## intermetallic Sc₂Zr₂Ag (space group I4/mmm)
PBEsol results
density of states within about 0.2 eV of the Fermi level: 1.183 states/eV per atom
shear modulus (Hill average): 33.73 GPa
Young's modulus (Hill average): 89.41 GPa
elastic constant C11: 139.4 GPa
elastic constant C12: 43.06 GPa
elastic constant C13: 72.94 GPa

## Ga2SbS4 (space group I4/m), +2.4% biaxial strain in the (001) plane
optB86b-vdW results
remark: doubtful: a missing or small moment may come from starting with too little spin, or none
density of states within about 0.2 eV of the Fermi level: 0.685 states/eV per atom

## gallium aluminum sulfide (Ga₇AlS₈) (space group P3m1), -0.5% [112̄0] uniaxial strain
PET-MAD-S 1.6+D3(BJ) (machine-learned potential) results
lowest optical phonon at the zone centre (negative if imaginary): 14.68 cm⁻¹

## Cs5AgCl4 (space group I4/mmm), -1.6% uniaxial strain along [001]
HSE06 results
mean transverse strain: 0.229 %

## orthorhombic tridymite (silica) (space group C222₁), -3% axial strain along [001] at fixed cross-section
HSE06 results
calculated smallest direct gap: 7.470 eV
experimental value: unstrained SiO2 (P42/mnm): optical gap 8.75 eV (single crystal, 290 K, optical absorption threshold)

## sodium lithium fluoride (NaLi₂F₃) (space group I4/mmm)
GW (G₀W₀@HSE06) results
calculated band gap: 10.59 eV

## aluminum indium gallium arsenide (Al₂InGa₂As₅) (space group Cm), biaxial ε_∥ = -2.4%, (010) plane
PBEsol results
volume: 23.0 Å³/atom

## C2 Si2 Ti3 V1 (space group Pmm2)
r2SCAN results
volume: 13.2 Å³/atom

## copper niobium arsenide (Cu₂NbAs₂) (space group P3̄m1)
SG4 results
remark: without LO-TO splitting
highest zone-center phonon frequency: 243 cm-1

## Cs2RbTlF4 (space group P2/m)
PBEsol results
volume: 23.9 Å³/atom

## YAg4Ga (space group F-43m)
SevenNet-l3i5 (machine-learned potential) results
longitudinal speed of sound in a polycrystal: 3.648 km/s
transverse speed of sound in a polycrystal: 1.558 km/s
elastic Debye temperature: 191.5 K

## zirconium vanadium nitride (Zr₃VN₂) (space group Amm2)
r2SCAN results
density: 6.669 g/cm³
mean distance to the nearest neighbour: 2.141 Å
lattice constant a: 3.199 Å
lattice constant b: 7.687 Å
lattice constant c: 7.141 Å
mean distance from the V site to its 3 nearest neighbours: 2.032 Å

## magnesium cadmium zinc sulfide (MgCdZn₂S₄) (space group I4̄2m), +1.5% axial strain along [110] at fixed cross-section
PBEsol results
static dielectric constant: 8.8

## cubic magnesium peroxide, biaxial ε_∥ = -3%, (001) plane
r2SCAN results
volume: 9.0 Å³/atom

## vanadium iron oxide (VFe₃O₆) (space group R3)
PET-OMat-S (machine-learned potential) results
remark: not the ground state
elastic Debye temperature: 529.4 K

## Cd2 Mg1 S2 Te1 (space group P3m1), biaxial ε_∥ = +3%, (0001) plane
r2SCAN results
remark: without LO-TO splitting
highest zone-center phonon frequency: 295 cm-1

## indium aluminum nitride (InAl₄N₅) (space group R3̄m), at p = 4 GPa
r2SCAN results
lattice constant a: 2.926 Å
lattice constant c: 36.23 Å
density: 5.428 g/cm³
mean distance to the nearest neighbour: 2.054 Å
shortest distance from N to its first shell of neighbours: 2.018 Å
longest distance from N to its first shell of neighbours: 2.241 Å

## Ge1 O4 Pt1 (space group P2/m)
PBEsol results
transverse speed of sound in a polycrystal: 3.530 km/s
elastic Debye temperature: 541.8 K

## Ca2Mg2SiGe5 (space group Pm)
r2SCAN results
mean distance from Si to its 4 nearest neighbours: 2.496 Å
mean distance from Ge to its 4 nearest neighbours: 2.575 Å

## intermetallic AgInSn₂ (space group P4/mmm)
PET-MAD-S 1.6 (machine-learned potential) results
remark: without LO-TO splitting
highest zone-center phonon frequency: 109 cm-1

## InAl4Sb5 (space group Cm), on the lattice of GaAl4Sb5
r2SCAN results
mean distance to the nearest neighbour: 2.652 Å
mean distance from the In site to its 4 nearest neighbours: 2.780 Å

## cobalt silicide (Co₃Si) (space group Pm3̄m), biaxial ε_∥ = -0.75%, (111) plane
MGGAC results
density of states within about 0.2 eV of the Fermi level: 1.275 states/eV per atom
mean Fermi velocity: 2.526 10⁵ m/s
spin polarisation near the Fermi level: -67.87 %
largest spin moment on one atom: 1.654 μB

## intermetallic Zn₃LaAl₈ (space group P3m1), constrained to the Mg₃LaAl₈ lattice
HSE06 results
density of states within about 0.4 eV of the Fermi level: 0.389 states/eV per atom

## lutetium indium sulfide (Lu₃InS) (space group Pm3̄m)
PBEsol results
density of states within about 0.2 eV of the Fermi level: 0.440 states/eV per atom
shear modulus (Hill average): 43.52 GPa
Young's modulus (Hill average): 110.2 GPa
elastic constant C11: 200.9 GPa
elastic constant C12: 17.46 GPa
elastic constant C44: 25.06 GPa

## intermetallic Y₃CuNi₂ (space group P4/mmm)
MACE-MPA-0 (machine-learned potential) results
lowest optical phonon at the zone centre (negative if imaginary): 54.09 cm⁻¹

## hexagonal Sc3In (space group P63/mmc)
OFR2 results
volume: 22.8 Å³/atom
experimental value: volume 23.13 Å³/atom (diffraction)

## TiCo2Ni (space group P4/mmm)
AM05 results
lowest optical phonon at the zone centre (negative if imaginary): 199.4 cm⁻¹

## intermetallic LaPtCuGa (space group R3m)
vdW-DF2 results
density of states within about 0.2 eV of the Fermi level: 0.622 states/eV per atom
mean Fermi velocity: 4.827 10⁵ m/s

## intermetallic HfTiV₄Mn₆ (space group I4/mmm)
PBEsol+DMFT results
largest lasting moment of a d shell in the paramagnet: 0.647 μB
largest instantaneous moment of a d shell: 2.147 μB
mass enhancement of the quasiparticles: 1.617

## Ba3As2O8 (space group R-3m)
HSE06 results
calculated smallest direct gap: 6.487 eV

## Ba2Pt3 (space group R-3m)
PBEsol results
density of states within about 0.2 eV of the Fermi level: 0.375 states/eV per atom
shear modulus (Hill average): 27.05 GPa
Young's modulus (Hill average): 71.62 GPa
elastic constant C11: 133.3 GPa
elastic constant C12: 77.18 GPa
elastic constant C13: 38.67 GPa

## FeAgNi (space group I4mm)
PBEsol results
calculated band gap: 0.00 eV